First-principles data

crystal & symmetry & system & functional & remark & result & measured \\
\hline
C20H17ClN2O4 & P1 & at 4 GPa & r2SCAN+D3(BJ) & doubtful & hole effective mass (harmonic mean over directions) 2.319 m_0 & - \\
InSeI & No. 156 & in the unit cell of InSeBr & optB88-vdW & - & hole effective mass (harmonic mean over directions) 0.540 m_0 & - \\
Sr$_{3}$Sc$_{3}$Ge$_{2}$NbO$_{14}$ & No. 150 & - & r2SCAN meta-GGA & - & hole effective mass (harmonic mean over directions) 2.184 m_0 & - \\
BaS$_{6}$ & No. 15 & - & r2SCAN meta-GGA & - & hole effective mass (harmonic mean over directions) 0.793 m_0 & - \\
Mg$_{2}$Hf$_{7}$O$_{16}$ & No. 148 & - & r2SCAN meta-GGA & - & hole effective mass (harmonic mean over directions) 4.543 m_0 & - \\
LaYO$_{3}$ & No. 74 & biaxially strained by +2% in the (100) plane & r2SCAN meta-GGA & - & hole effective mass (harmonic mean over directions) 1.093 m_0; energy relative to the unstrained structure 9.938 meV/atom; direction-averaged in-plane stress σ$_{ip}$ (positive for tension) 5.224 GPa & - \\
CdSiP$_{2}$ & No. 115 & - & GGA-PBEsol & - & hole effective mass (harmonic mean over directions) 0.212 m_0; median optical transition energy 3.988 eV & CdSiP2 (chalcopyrite, I-42d): hole mass 0.7 m_e \\
WS$_{2}$ & No. 187 & - & DFT-LDA & - & hole effective mass (harmonic mean over directions) 0.911 m_0 & WS2 (single layer, P63/mmc): hole mass 0.4 m_e (monolayer, film, 110 K, ARPES) \\